Compound & Symmetry & Theory & Remark & Formation energy [eV/atom] & lab value \\
\hline
SrHI$_3$O$_9$ & P2$_1$/c & DFT (PBEsol) & - & -0.96 & - \\
Er$_2$CdS$_4$ spinel & - & BEEF-vdW & - & -1.72 & - \\
CaMgSi & Pnma & r2SCAN meta-GGA & - & -0.50 & - \\
full-Heusler Co$_2$MnSn & - & r2SCAN+D4 & - & -0.16 & formation enthalpy = -62.41 kJ/mol (powder, 298 K, high-temperature direct synthesis calorimetry) \\
NaCl-type LiI & - & B3LYP & - & -1.38 & formation enthalpy = -271 kJ/mol, or -1.4 eV/atom (cubic) \\
CsAg5Te3 & P42/mnm & revPBE+D3 & - & -0.20 & - \\
tetragonal Mo$_5$Si$_3$ & - & PBE+D3 & - & -0.48 & formation enthalpy = -280.3 kJ/mol \\
rock-salt NaBr & Fm-3m & MACE-MPA-0 (a learned potential that was trained on PBE), at its own relaxed structure and not DFT's & - & -1.58 & formation enthalpy = -1.871 eV/atom (compiled standard enthalpy) \\
β-K$_3$AlF$_6$ & - & PET-OMATPES (a learned potential that was trained on r2SCAN), at its own relaxed structure and not DFT's & - & -3.47 & K3AlF6 (I41/a): formation enthalpy = -3326.3 kJ/mol (298 K) \\
cubic perovskite TlMnCl3 & Pm-3m & r2SCAN0 & - & -1.61 & - \\
BaSrTi$_2$O$_6$ & Fm-3m & MS2 & - & -3.26 & - \\
WCl$_6$ & R-3 & r2SCAN-L & - & -1.06 & formation enthalpy = -141.9 kcal/mol (298 K) \\
orthorhombic PdS2 & Pbca & revPBE & it relaxed far from the starting structure & -0.26 & formation enthalpy = -78 kJ/mol, or -0.27 eV per atom (give or take 0.044, at 298 K) \\
Ba3Tb2P4S16 & Pbcn & rVV10 & - & -1.24 & - \\
Rb$_3$Ti$_3$O(PO$_4$)$_3$(P$_2$O$_7$) & Pca2$_1$ & r2SCAN meta-GGA & - & -2.77 & - \\
NiO & Fm-3m & vdW-DF-cx & - & -0.70 & formation enthalpy = -244 kJ/mol, or -1.26 eV/atom (298 K) \\
CsErZnSe$_3$ & Cmcm & vdW-DF2 & - & -1.47 & - \\
PrNi & Cmcm & HSEsol & - & -0.27 & formation enthalpy = -56.2 kJ/mol (by direct synthesis calorimetry) \\
cementite (Fe$_3$C) & - & BLYP & - & 0.14 & formation enthalpy = 21 kJ/mol (cementite) \\
Fe$_2$Ge$_3$ & P-4c2 & PBE0 & - & 0.16 & - \\
Pb$_4$V$_2$O$_4$(Se$_2$O$_5$)(SeO$_3$)$_4$ & Fdd2 & DFT (PBEsol) & - & -1.30 & - \\
cubic HgF$_2$ & - & r2SCAN0 & - & -1.68 & formation enthalpy = -100 kcal/mol, or -1.45 eV/atom (298 K) \\
La$_2$ZrS$_5$ & Pnma & vdW-DF-cx & - & -2.14 & - \\
α-SrSiO$_3$ & C2/c & PET-MAD (a learned potential that was trained on r2SCAN), at its own relaxed structure and not DFT's & - & -3.28 & formation enthalpy = -390.09 kcal/mol (298 K) \\
buetschliite (K$_2$Ca(CO$_3$)$_2$) & - & BEEF-vdW & - & -2.06 & - \\
MnP-type CoP & - & HSEsol & - & -0.48 & formation enthalpy = -146 kJ/mol, or -0.757 eV/atom (298 K) \\
Ti$_2$InC & P6$_3$/mmc & MS2 & - & -0.74 & - \\
CdI2-type MgI$_2$ & - & HSE06, corrected for spin-orbit coupling & - & -1.19 & formation enthalpy = -364 kJ/mol (trigonal) \\
SiI$_4$ & Pa-3 & r2SCAN+D3 & - & -0.41 & formation enthalpy = -189.5 kJ/mol (298 K) \\
γ-Si$_3$N$_4$ & - & r2SCANh & - & -1.15 & formation enthalpy = -776 kJ/mol (powder, oxide melt drop solution calorimetry) \\
orthorhombic CaBr$_2$ & - & vdW-DF-cx & - & -2.08 & formation enthalpy = -2.359 eV/atom \\
pyrochlore AgSbO$_3$ & - & BLYP & - & -0.93 & - \\